Computed values

With PBE, we obtain for Cd4Se2STe (#25) a B0 of 44 GPa.
Calculations on a two-dimensional structure of 2H-MoTe2 (#194) (layer count 1) with HSE06@PBE yield a computed VBM–CBM gap of 1.64 eV. When MoTe2 (P63/mmc) is measured, the optical gap is 1.1 eV (nanostructure, 1 layer, absorption spectrum).
Calculations on Li substituting for Mg in MgZnO2 (R3m) (under +0.8% of biaxial strain in the (0001) plane ({111} on the underlying cubic axes), 25% Li) with LAK yield a total magnetization of the cell of 1 μB and a highest spin moment of any atom of 0.275 μB.
Calculations on SnC(11-20) (#156) (film thickness 3.5 Å) with PBEsol yield a surface energy γ of 0.85 J m⁻².